First-principles data

EAM (force field) gives Co2AgNi5 in P2 ((001) plane strained biaxially by -0.75%) an atomic volume of 11.8 Å³ per atom.
SevenNet-l3i5 (machine-learned potential) predicts that tetragonal yttrium niobate (at 2 GPa) has an atomic volume of 12.7 Å³ per atom. Measurements on YNbO4 (C2/c) at ambient pressure find a volume of 12.36 Å³/atom (diffraction).
MVS predicts that CuP2MoSe6 in C2 has a magnetic moment per atom of 0.30 μB per atom.
HSEsol predicts that Cr3NbHf2N6 in P3m1 (at 2.5 GPa) has a calculated bandgap of 0.00 eV.
r2SCAN meta-GGA predicts that La2Fe4AsPN2 in Amm2 (spin-polarized, FM) has a magnetic moment per atom of 0.93 μB per atom.
GGA-PBEsol predicts that LaAuSbBi in Pmm2 ([001] axis strained by -3%, remaining dimensions unchanged) has a near-Fermi-level density of states (DOS, window half-width ≈ 0.2 eV) of 0.358 states/eV per atom, an energy difference ΔE with respect to the unstrained lattice of 6.972 meV per atom and a longitudinal stress in uniaxial tension (+) or compression (−) of -2.909 GPa.
SG4 gives Mg4PtPdGe2 in P-6m2 a calculated bandgap of 0.00 eV.
vdW-DF2 predicts that ZnBi2 in P-3m1 (remark: doubtful) has a near-Fermi-level density of states (DOS, window half-width ≈ 0.2 eV) of 0.351 states/eV per atom.
PET-OMat-S (machine-learned potential) predicts that Ru6Ga5Sn in Cmmm has a frequency of the lowest Γ-point optical mode (negative values denote imaginary frequencies) of 79.27 cm^-1.
GGA-PBEsol gives Co4Pt5Cd in P4/mmm (remark: doubtful) a magnetocrystalline anisotropy energy (positive for an easy axis) of -0.125 meV per atom and a MCA energy density (+ easy axis, − easy plane) of -1.469 MJ/m³.
GGA-PBEsol predicts that UCuAs2 in P4/nmm (+1.5% biaxial strain in the (001) plane) (remark: doubtful: differences from other cells or methods may come from unequal k-meshes, smearings or other settings) has a largest local magnetic moment (spin contribution) of 1.828 μB.
GGA-PBEsol predicts that LaNbP2 in R-3m has a frequency of the lowest Γ-point optical mode (negative values denote imaginary frequencies) of 118.4 cm^-1.
GGA-PBEsol predicts that Pb2TcO4 in I4/mmm has a near-Fermi-level density of states (DOS, window half-width ≈ 0.2 eV) of 0.305 states/eV per atom.
rSCAN predicts that GaB2As3 in Imm2 has a calculated Eg (direct) of 1.087 eV.
rev-vdW-DF2 predicts that TaSn3S2Se6 in P3m1 has an E_f of -0.47 eV atom⁻¹.
GGA-PBEsol gives SrMoF6 in Fm-3m a frequency of the lowest Γ-point optical mode (negative values denote imaginary frequencies) of 24.81 cm^-1.
SevenNet-l3i5 (machine-learned potential) predicts that wurtzite-stannite Cu2CdSiS4 ((010) plane strained biaxially by +0.75%) has an atomic volume of 19.7 Å³ per atom. As measured, unstrained Cu2CdSiS4 (Pmn21) has a volume of 19.24 Å³/atom (diffraction).
GGA-PBEsol gives ReRu3 in P63/mmc an atomic volume of 13.6 Å³ per atom.
PBE+U gives Cu2MnO2F in P-1 an atomic volume of 12.1 Å³ per atom.
PET-OMat-S (machine-learned potential) predicts that FeCo7 in Cmmm has a B0 of 178 GPa.
r2SCAN meta-GGA predicts that CoNi in P-3m1 has a near-Fermi-level density of states (DOS, window half-width ≈ 0.2 eV) of 0.772 states/eV per atom, an average Fermi velocity of 3.791 10⁵ m/s, an electron spin polarization in an energy window around EF of -66.07 % and a largest local magnetic moment (spin contribution) of 1.834 μB. When CoNi (Fm-3m) is measured, the ordered moment is 1.8 μB (for Co, neutron diffraction).
GGA-PBEsol gives Cs2NaYbI6 in Fm-3m a Poisson's ratio (Voigt–Reuss–Hill average) of 0.286, a longitudinal acoustic velocity (polycrystalline average) of 2.263 km s⁻¹, a vt (polycrystal) of 1.240 km s⁻¹ and a Debye characteristic temperature from elastic data of 117.1 K.
rMGGAC gives 2H-niobium disulfide (+2% uniaxial deformation along [11-20]) a near-Fermi-level density of states (DOS, window half-width ≈ 0.2 eV) of 0.911 states/eV per atom.
HSE06 hybrid DFT predicts that K2Ag2CuPdS4 in Cm has a calculated bandgap of 0.00 eV.
r2SCAN meta-GGA gives NbMoF6 in Fm-3m an E_f of -2.76 eV atom⁻¹.
r2SCAN meta-GGA predicts that ordered Sn2.5Si0.5C2 in Cm has an average distance from the C site to its 4 nearest neighbors of 2.113 Å.
r2SCAN meta-GGA gives HfNbGaC in Pm an E_f of -0.75 eV atom⁻¹.
GGA-PBEsol gives cesium hexafluoroiodate(V) in R-3 an energy at which optical absorption first reaches 10 per micrometre of 4.059 eV, a reflectance at 589 nm of 8.191 %, an index of refraction at 589 nm of 1.802, an extinction coefficient κ (λ = 589 nm) of 0.000 and an index of refraction at 193 nm of 1.847.
r2SCAN meta-GGA predicts that vanadium monoselenide in P6_3/mmc ((10-10) plane strained biaxially by +1.2%) (remark: not the ground state; doubtful) has an energy difference ΔE with respect to the unstrained lattice of 2.347 meV per atom.
GGA-PBEsol gives CuCo2Sn2 in Pmma ((100) plane strained biaxially by +0.8%) a longest Sn–X distance (X = first-shell neighbor) of 2.794 Å and an out-of-plane strain normal to (100) of -0.531 %.
PBEsol+DMFT gives ScTiPd in P-62m (fixed ScTiNi cell) a long-time d-shell moment in the paramagnet (maximum over sites) of 0.206 μB, a maximum equal-time d-shell moment of 1.685 μB and a m*/m_band of 1.142.
GGA-PBEsol gives ordered In0.25Ga0.75N in Pmm2 a vt (polycrystal) of 3.716 km s⁻¹ and a Debye characteristic temperature from elastic data of 534.1 K.